DFT results

crystal; space group; functional; local spin moment on Os [μB]; expt.
C14 ScOs2; -; HSE06+D3; 0.20; -
LaOs2; P63/mmc; LAK; 0.79; -
LiCa3OsO6; R-3c; BLYP; 1.26; ordered moment = 2.2 μB (for Os, neutron powder diffraction)
rutile-type OsO2; -; revPBE+D3; 0.00; -
NaOsO3; Pnma; r2SCAN+D3; 1.03; ordered moment = 1 μB (for Os, by neutrons and x-rays)
beta-pyrochlore CsOs2O6; -; vdW-DF-cx; 0.00; -
C14 YOs2; P63/mmc; DFT-HSE06; 0.19; -